At the HSE03 level, neutral cobalt on the ruthenium site (Co_Ru) (8-fold site) in rhombohedral Ru₂CoNi₂Al₃ intermetallic [R3m] (supercell size: 32 atoms) shows a density of states within about 0.4 eV of the Fermi level of 0.287 states/eV per atom, a spin polarisation near the Fermi level of -8.10 %, a net spin moment of the cell of 13.91 μB and a largest spin moment on one atom of 2.321 μB.
According to BEEF-vdW, an aluminum-for-copper substitution (Al_Cu) in orthorhombic barium copper oxide (Ba₂CuO₃) [Immm] (on 1 of 5 sublattice sites) (remark: doubtful: the average over energy may be far from the value at the Fermi level itself, and can even change the other way) has a density of states within about 0.4 eV of the Fermi level of 0.116 states/eV per atom.
At the SOGGA11 level, In4N2PAs [P3m1] shows a density of states within about 0.4 eV of the Fermi level of 0.091 states/eV per atom.
According to r2SCAN+SOC, Au substituting for Rh (site 2 of 3) in Sr2MgRh4As3 [C222] (1 in 12) has a density of states within about 0.4 eV of the Fermi level of 0.554 states/eV per atom.
At the DFT-r2SCAN level, hexagonal SrPt₂Zn₃ intermetallic [P6/mmm] shows a density of states within about 0.4 eV of the Fermi level of 0.346 states/eV per atom.
At the DFT (LDA) level, orthorhombic Mg₃Y₂CuAu intermetallic [Amm2] shows a density of states within about 0.4 eV of the Fermi level of 0.624 states/eV per atom and an energy of mixing from Mg3Y2Cu2 and Mg3Y2Au2 in the Cmmm structure of -2.383 meV/atom.
According to r2SCAN+rVV10, neutral cobalt on the boron site (Co_B) (9-fold site) in monoclinic cobalt boride (Co₄B₃) [C2/c] (supercell size: 42 atoms) has a density of states within about 0.4 eV of the Fermi level of 0.653 states/eV per atom, a spin polarisation near the Fermi level of -45.19 %, a net spin moment of the cell of 24.45 μB and a largest spin moment on one atom of 1.496 μB.
According to DFT-HSE06, a neutral Ca vacancy in CaSb3 [C2/m] (32-atom cell) has a density of states within about 0.4 eV of the Fermi level of 0.221 states/eV per atom.
According to DFT-HSE06, a hafnium-for-gold substitution (Hf_Au) in A15 Ti₃Au (on 1 of 8 sublattice sites) has a density of states within about 0.4 eV of the Fermi level of 0.733 states/eV per atom.
At the HLE17 level, L12 Fe3Ga [Pm-3m] shows a density of states within about 0.4 eV of the Fermi level of 0.584 states/eV per atom, a spin polarisation near the Fermi level of -49.98 % and a largest spin moment on one atom of 2.577 μB. Experimentally, Fe3Ga (Fm-3m) has an ordered moment of 1.7 μB (for Fe).
At the DFT-r2SCAN level, hexagonal AuIn intermetallic [P6₃/mmc] shows a density of states within about 0.4 eV of the Fermi level of 0.392 states/eV per atom.
According to DFT-HSE06, the neutral zirconium vacancy (V_Zr) (6-fold site) in tetragonal zirconium germanide (Zr₃Ge₂) [P4/mbm] (supercell size: 30 atoms) has a density of states within about 0.4 eV of the Fermi level of 0.568 states/eV per atom.